First-principles data

GaAg2BaS4 (I-42m)
functional: DFT-r2SCAN
ΔE_f: -1.00 eV per atom

Al2ZnSe4 (I-42m)
functional: MACE-MPA-0 (machine-learned potential)
V/N: 24.7 A^3/atom
measured: Al2ZnSe4 (I-4): volume 23.58 Å³/atom (diffraction)

AlLa3S (Pm-3m)
functional: DFT-HSE06
ΔE_f: -0.91 eV per atom

Fe6Co3SiGe2 (C2/m)
functional: r2SCAN+rVV10
V/N: 11.8 A^3/atom

ordered HgSn0.5Si0.5Bi2 (I-4)
functional: MS0
density of states within about 0.4 eV of the Fermi energy: 0.212 states/eV per atom

CsKSe (F-43m)
functional: TASK
electron effective mass: 0.41 m_0

PbMo3 (Pm-3n), using the Mo3Sn cell parameters
functional: DFT-r2SCAN
average nearest-neighbor distance: 2.622 Å
mean bond length between the Pb site and its 12 nearest neighbours: 2.847 Å

PtLi2Rb2O4 (C2/m)
functional: DFT-r2SCAN
remark: doubtful
hole effective mass (harmonic mean over directions): 2.983 m_0

Pt3Ni2Co4 (C2/m)
functional: DFT-PBEsol
bulk modulus B_0: 248 GPa

Ga2Co (P4/mmm)
functional: DFT-r2SCAN
ρλ perpendicular to the c-axis: 7.768 10⁻¹⁶ Ω m²
product of resistivity and electron mean free path along the c direction: 15.99 10⁻¹⁶ Ω m²

W3Nb (Immm), P = 8 GPa
functional: DFT-HSE06
min. optical phonon freq. at Γ (imag. as negative): 165.0 1/cm

Zn2CsBO3Cl2 (R32), -1.5% (0001) biaxial strain
functional: RS-DDH
calculated minimum direct energy gap: 8.074 eV